Computed values

| Formula | Symmetry | System | Functional | Remark | Result | experiment |
|---|---|---|---|---|---|---|
| GeSe2 | P-3m1, #164 | - | rVV10 | - | elastic constant C33 26.82 GPa; elastic constant C44 6.44 GPa | - |
| Ga2AlPAs2 | Cm | +2% biaxial strain in the (001) plane | PBE | - | mean electron effective mass 0.08 electron masses | - |
| Mn2ZrTiO6 | R3, #146 | +0.5% [1-100] uniaxial strain | PBEsol | - | largest spin moment on one atom 3.967 μB; energy relative to the unstrained cell 0.140 meV/atom; uniaxial stress, positive in tension 0.868 GPa | - |
| PdCuIn | P3m1, #156 | - | LDA | - | density of states within about 0.2 eV of the Fermi level 0.363 states/eV per atom; mean Fermi velocity 8.346 10⁵ m/s | - |
| In4Ga2P3Sb3 | Cm, #8 | -1.6% (001) biaxial strain | MACE-MPA-0+D3(BJ) (machine-learned potential) | - | energy relative to the unstrained cell 3.424 meV/atom; mean in-plane stress, positive in tension -1.247 GPa | - |
| Sn3Si2C3 | Pm, #6 | at the lattice parameters of Ge3Si2C3 | PBEsol | - | mean distance to the nearest neighbour 1.820 Å; mean distance from the Sn site to its first shell of neighbours 2.081 Å | - |
| Pt3Cd3Al2 | Pmm2, #25 | - | PBEsol | - | formation energy -0.32 eV per atom | - |
| hexagonal BaTiS3 | P63/mmc | - | SevenNet-0 (machine-learned potential) | - | volume 23.6 Å³ per atom | volume 22.92 Å³/atom (diffraction) |
| HFeS2 | Cmcm, #63 | at 12 GPa | PBEsol | doubtful | density of states within about 0.2 eV of the Fermi level 0.668 states/eV per atom | - |
| Ba3Zr2Te7 | I4/mmm | - | PBE | without LO-TO splitting | highest zone-center phonon frequency 185 cm⁻¹ | - |
| Al2SeS | - | atomically thin sheet, at the lattice parameters of Ga2SeS | r²SCAN | without LO-TO splitting | highest zone-center phonon frequency 477 cm⁻¹ | - |
| hexagonal LaBr3 | - | -2.4% (0001) biaxial strain | vdW-DF2 | - | computed smallest direct gap 2.634 eV | unstrained LaBr3 (P63/m): band gap 5.9 eV |
| W2NbCrN4 | P3m1, #156 | +1% (0001) biaxial strain | CHGNet 0.3.0 (machine-learned potential) | - | volume 10.2 Å³ per atom | - |
| Pb4SnSeTe4 | P4mm | - | rev-vdW-DF2 | doubtful | density of states within about 0.2 eV of the Fermi level 0.463 states/eV per atom | - |
| BaAl2TiO6 | P4/mmm | - | PBEsol | doubtful: it includes the strain energy of another functional's geometry | formation energy -2.60 eV per atom | - |
| NbTiN2 | P4/mmm, #123 | +2% (100) biaxial strain | WC | - | density of states within about 0.2 eV of the Fermi level 0.457 states/eV per atom; mean Fermi velocity 7.802 10⁵ m/s | - |